{"compound": "CuAuGaAlTe4", "space_group": "I-4, tetragonal", "method": "r²SCAN", "ΔH_f [eV atom⁻¹]": -0.3}
{"compound": "Li2Al4NbVN8", "space_group": "P21", "system": "(001) surface", "method": "r²SCAN", "E_surf [J/m²]": 1.8}
{"compound": "diphosphorus trisulfide", "space_group": "P21/c, monoclinic", "method": "r²SCAN+rVV10", "magnetic moment [Bohr magnetons per atom]": 0.0}
{"compound": "BaGa3AlThN6", "space_group": "P1", "method": "PBEsol, of the electrons alone, at long wavelengths", "optical index n": 2.604, "n_max − n_min": 0.088}
{"compound": "BPH4", "space_group": "Pmmn, orthorhombic", "method": "HSE", "calculated E_g [eV]": 6.1}
{"compound": "NbNiIr", "space_group": "Pnma", "system": "(011) surface, no spin", "method": "r²SCAN", "E_surf [J/m²]": 2.5}
{"compound": "Au3InO6", "space_group": "C2/m, monoclinic", "method": "derived from AMSET without the carriers' screening of phonons (r²SCAN's bands fitted to HSE06's, with spin-orbit coupling), and from the phonons' Boltzmann equation (r²SCAN)", "maximum n-type thermoelectric figure of merit at 900 K (κ_L scaled from 300 K)": 0.57}
{"compound": "AgS", "space_group": "F-43m", "system": "(211) surface", "method": "r²SCAN", "E_surf [J/m²]": 0.1}
{"compound": "sodium lutetium tetrafluoride", "space_group": "P3, trigonal", "system": "pair: Lu Na", "method": "a learned potential", "ML-potential energy change for the most favourable interchange of two atoms (ML-relaxed cells, not DFT-relaxed) [eV]": 0.61, "E(lowest other ordering) − E(crystal) from an ML potential (ML-relaxed cells without DFT relaxation, smallest cells only unless clearly negative in another) [meV atom⁻¹]": 0.0}
{"compound": "PtGeO4", "space_group": "Fdd2", "method": "HSE", "calculated smallest direct band-gap energy E_g,dir [eV]": 2.86}
{"compound": "IrTe2", "space_group": "P-3m1", "method": "optB88-vdW", "magnetic moment [Bohr magnetons per atom]": 0.0}
{"compound": "1T'''-moly disulfide", "method": "HSE06, on the structure from r²SCAN+rVV10, of the electrons alone, at long wavelengths", "HSE06 birefringence": 1.995, "refractive index from the HSE06 hybrid functional": 4.021, "experiment": "MoS2 (layered, uniaxial, P63/mmc): size of the birefringence 1.34 (at 1550 nm, optically negative, spectroscopic ellipsometry); MoS2 (molybdenite, P63/mmc): refractive index 4.7 (at 589.3 nm)"}
{"compound": "Ca3Ta2Nb4O12", "space_group": "Pmm2, orthorhombic", "method": "GGA-PBEsol", "ΔH_f [eV atom⁻¹]": -2.8}
{"compound": "YHS", "space_group": "P-6m2", "method": "r²SCAN", "V/N [Å³/atom]": 15}
{"compound": "Ir2Cu3(01-12)", "space_group": "R-3m, rhombohedral", "method": "GGA-PBEsol", "E_surf [J/m²]": 2.2}
{"compound": "Fe8Al18Si5", "space_group": "R-3, rhombohedral", "system": "start: r²SCAN", "method": "G0W0@r²SCAN", "smallest vertical quasi-particle gap at the G₀W₀ level with an r²SCAN reference [eV]": 0.53, "ΔE_g (direct minus fundamental, G0W0 from r²SCAN) [eV]": 0.16}